Task: estimate the HSE06 result for zinc antimonate [P-31m].
Answer: calculated band gap 3.3 eV
Experimentally, ZnSb2O6 (P42/mnm) has an optical gap of 3.38 eV (the weak onset of a forbidden direct transition, at an unstated temperature, from a Tauc plot, on a single crystal).

Task: estimate the HSE06 result for Fe5ZrSc4 [P4/mmm] (under an applied pressure of 4 GPa) (remark: doubtful).
Answer: calculated band gap 0.0 eV

Task: estimate the evGW0@r2SCAN result for vacancy-ordered double perovskite rubidium chloroplatinate [Fm-3m].
Answer: calculated band gap 4.8 eV

Q: What does HSE06 give for BaSrZrTiO6 [F-43m]?
A: The calculated band gap is 3.9 eV.

Q: What does vdW-DF2 give for AlAuO2 [R3m]?
A: The calculated band gap is 0.0 eV.

Task: estimate the PBEsol result for Cu3PdSr4 [Pmm2].
Answer: calculated band gap 0.0 eV

Q: What does HISS+SOC give for Nb [Im-3m] (+0.8% biaxial strain in the (110) plane)?
A: The calculated band gap is 0.0 eV.
In experiments on unstrained Nb (Im-3m), the band gap is 0 eV (a metal, no gap).

Q: What does SCAN give for BiAlS [Cmc2_1]?
A: The calculated band gap is 0.0 eV.

Q: What does MS2 give for Ga2NiMg6 [P-62m]?
A: The calculated band gap is 0.0 eV.

Q: What does r2SCAN give for Ta6V2HfC6 [Immm] ((010) plane strained biaxially by -2.4%)?
A: The calculated band gap is 0.0 eV.

Task: estimate the HSE12s result for AlGa4InN6 [P3].
Answer: calculated band gap 3.2 eV

Task: estimate the HSE06 result for FePd4Ni4 [C2/m] (+2% biaxial strain in the (100) plane, other dimensions held).
Answer: calculated band gap 0.0 eV

Task: estimate the PBEsol result for Pd2Ni13 [P-1] (on the lattice of Pd2Cu13).
Answer: calculated band gap 0.0 eV

Q: What does DD-r2SCANH give for SbNO2F6 [Cmmm] (under an applied pressure of 4 GPa)?
A: The calculated band gap is 9.7 eV.

Task: estimate the GW (G0W0@HSE06) result for ZrCdSi2O7 [C2].
Answer: calculated band gap 6.4 eV

Task: estimate the r2SCAN result for MgSrGe4 [P6/mmm].
Answer: calculated band gap 0.0 eV

Task: estimate the SCAN result for AuSbO2 [R-3m] ((0001) plane strained biaxially by -2%) (remark: doubtful: the gap is so narrow that the bands may be crossed or inverted).
Answer: calculated band gap 0.0 eV

Q: What does r2SCAN give for ZnMgCu7Ca3 [R-3m] (R-3m atomic arrangement with 100% mixed pairs)?
A: The calculated band gap is 0.0 eV.

Task: estimate the mBJ result for Ba2InGaO5 [Cm] (+1% biaxial strain in the (001) plane, other dimensions held).
Answer: calculated band gap 3.7 eV

Task: estimate the r2SCAN result for ordered Ga0.375Al0.625As [Cm] (+2.25% uniaxial deformation along [001], cell otherwise fixed).
Answer: calculated band gap 1.3 eV

Task: estimate the HSE06 result for AlGa2N2P [P3m1].
Answer: calculated band gap 0.0 eV

Task: estimate the HSE06 result for InGaSTe [Ima2] (at 4.5 GPa).
Answer: calculated band gap 0.3 eV

Task: estimate the HSE06+D3(BJ) result for SbNSe [P2_1/c].
Answer: calculated band gap 1.5 eV

Task: estimate the HSE06 result for InAu2PdCu [P3m1].
Answer: calculated band gap 0.0 eV